Calculated properties

Within PET-OMat-S (machine-learned potential), RuMo (R-3m, rhombohedral) is found to have a volume of 14.8 Å³/atom. YScTaNbO8 (P2, monoclinic) was studied in SevenNet-0+D3(BJ) (machine-learned potential), where its volume equals 12.3 Å³/atom. Li2GeO3 (Cmc2_1, orthorhombic) was studied in MACE-MPA-0 (machine-learned potential), where its volume equals 11.1 Å³/atom. When it is measured, the volume is 10.66 Å³/atom (diffraction). Within PET-MAD-S 1.6 (machine-learned potential), Nb6SiC2N3 (Amm2) is found to have a volume of 12.1 Å³/atom.